{"compound": "CuInAl", "space_group": "Amm2", "system": "Hg substituting for In (next to 9 Al, 4 Cu and 2 In), 25% Hg", "method": "PBE+D3(BJ)", "DOS within ~0.4 eV of EF [states/eV per atom]": 0.355}
{"compound": "Pd2GeSi", "space_group": "Pmn21", "system": "In substituting for Ge, 12.5% In", "method": "SCAN", "DOS within ~0.4 eV of EF [states/eV per atom]": 0.258}
{"compound": "PbSiGe2", "space_group": "P-4m2, #115", "system": "gallium-on-silicon substitution, 1 out of 8", "method": "DFT-r2SCAN", "remark": "doubtful", "DOS within ~0.4 eV of EF [states/eV per atom]": 0.136}
{"compound": "Ca6Cu3Al19Sn2", "space_group": "Cmm2", "system": "middle pair", "method": "AM05", "DOS within ~0.4 eV of EF [states/eV per atom]": 0.294}
{"compound": "Hf2Zr2CN3", "space_group": "R3m, #160", "system": "sulfur-on-nitrogen substitution (next to 3 Hf and 3 Zr), 1 out of 12", "method": "DFT-PBE", "DOS within ~0.4 eV of EF [states/eV per atom]": 0.286}
{"compound": "Ge2Si3C3Sn2", "space_group": "P3m1, #156", "system": "neutral lithium in an interstitial position, 30-site supercell", "method": "DFT-PBE", "DOS within ~0.4 eV of EF [states/eV per atom]": 0.132}
{"compound": "Ta", "space_group": "Im-3m", "system": "W substituting for Ta, 1 in 32", "method": "DFT-PBEsol", "DOS within ~0.4 eV of EF [states/eV per atom]": 1.230}
{"compound": "W2ReO9", "space_group": "Cmmm, #65", "system": "neutral oxygen vacancy (site 2 of 4), 24-site supercell", "method": "optB88-vdW", "DOS within ~0.4 eV of EF [states/eV per atom]": 0.326}
{"compound": "InGaBi2", "space_group": "P-4m2", "method": "DFT (LDA)", "DOS within ~0.4 eV of EF [states/eV per atom]": 0.341}
{"compound": "HfZr2TiSe8", "space_group": "P2/m, #10", "method": "rev-vdW-DF2", "DOS within ~0.4 eV of EF [states/eV per atom]": 0.222}
{"compound": "VPtS4", "space_group": "P-3m1, #164", "method": "DFT-PBEsol", "DOS within ~0.4 eV of EF [states/eV per atom]": 0.443, "DOS spin polarization near EF [%]": 61.59, "highest spin moment of any atom [μB]": 1.068}
{"compound": "NiAs-type ZrTe", "space_group": "P6_3/mmc, #194", "method": "DFT-PBEsol", "DOS within ~0.4 eV of EF [states/eV per atom]": 0.413}
{"compound": "TaMo2CuAl7", "space_group": "Cm, #8", "method": "DFT-PBEsol", "DOS within ~0.4 eV of EF [states/eV per atom]": 0.407}
{"compound": "B2 MgAu", "space_group": "Pm-3m", "system": "Pd substituting for Au, 1 in 16", "method": "MS2", "DOS within ~0.4 eV of EF [states/eV per atom]": 0.269}
{"compound": "FeSe", "system": "nanosheet", "method": "DFT-r2SCAN", "remark": "doubtful", "DOS within ~0.4 eV of EF [states/eV per atom]": 0.703}
{"compound": "CoCuGe2", "space_group": "Pmn2_1, #31", "method": "DFT-PBE", "DOS within ~0.4 eV of EF [states/eV per atom]": 0.474}
{"compound": "Mo3ReTe8", "space_group": "Pmm2, #25", "system": "neutral tellurium vacancy (site 4 of 4), 24-site supercell", "method": "rVV10", "DOS within ~0.4 eV of EF [states/eV per atom]": 0.414}
{"compound": "CsCl-type RuSi", "system": "arsenic-on-silicon substitution, 1 out of 16", "method": "PW91", "DOS within ~0.4 eV of EF [states/eV per atom]": 0.192}
{"compound": "NaCuAs", "space_group": "P63/mmc", "system": "neutral Cu-on-As antisite, 24-atom cell", "method": "DFT-r2SCAN", "remark": "doubtful", "DOS within ~0.4 eV of EF [states/eV per atom]": 0.522}
{"compound": "TaVN2", "space_group": "Pmm2, #25", "method": "DFT-PBE", "DOS within ~0.4 eV of EF [states/eV per atom]": 0.145}
{"compound": "TaWTi2N4", "space_group": "P3m1, #156", "system": "oxygen-on-nitrogen substitution (site 8 of 8), O doping level: 4.17%", "method": "DFT-PBEsol", "DOS within ~0.4 eV of EF [states/eV per atom]": 0.393}
{"compound": "hcp Al", "space_group": "P6_3/mmc, #194", "system": "neutral vacancy, 48-site supercell", "method": "DFT-r2SCAN", "remark": "doubtful", "DOS within ~0.4 eV of EF [states/eV per atom]": 0.397}
{"compound": "In4AsSb3", "space_group": "R3m, #160", "method": "DFT-PBEsol", "remark": "doubtful", "DOS within ~0.4 eV of EF [states/eV per atom]": 0.058}
{"compound": "Ge5C", "space_group": "P-1, #2", "method": "DFT-PBE", "DOS within ~0.4 eV of EF [states/eV per atom]": 0.105}
{"compound": "Hf3CN2", "space_group": "P6_322, #182", "method": "optB88-vdW", "DOS within ~0.4 eV of EF [states/eV per atom]": 0.274}
{"compound": "Rh", "experiment": "plasma energy 4.16 eV (from infrared Drude fit, optical); Rh (Fm-3m): product of resistivity and mean free path 4.5 10⁻¹⁶ Ω m² (film, by Fuchs' model, Fuchs-Sondheimer fit of resistivity against thickness)", "method": "DFT-PBE", "DOS within ~0.4 eV of EF [states/eV per atom]": 1.481, "direction-averaged Drude plasma frequency [eV]": 10.24, "ρ × λ (directional average) [10⁻¹⁶ Ω m²]": 3.193}
{"compound": "Ti2CN", "space_group": "Pmmn, #59", "system": "sulfur-on-nitrogen substitution, 1 out of 8", "method": "optB88-vdW", "DOS within ~0.4 eV of EF [states/eV per atom]": 0.330}
{"compound": "NbZrO4", "space_group": "P-4m2, #115", "system": "indium-on-niobium substitution, -2.4% biaxial strain in the (001) plane, 1/4 doping", "method": "DFT-PBE", "remark": "doubtful", "DOS within ~0.4 eV of EF [states/eV per atom]": 0.290}
{"compound": "TaW2MoN4", "space_group": "Amm2, #38", "method": "DFT-PBEsol", "DOS within ~0.4 eV of EF [states/eV per atom]": 0.424}
{"compound": "SrAl4", "space_group": "I4/mmm", "method": "LDA (VWN)", "DOS within ~0.4 eV of EF [states/eV per atom]": 0.297}
{"compound": "SrCa3", "space_group": "Pm-3m, #221", "method": "DFT-PBEsol", "DOS within ~0.4 eV of EF [states/eV per atom]": 1.215}
{"compound": "NbWSe4", "space_group": "P-6m2, #187", "system": "antimony-on-tungsten substitution, 1 out of 4", "method": "rVV10", "DOS within ~0.4 eV of EF [states/eV per atom]": 0.540}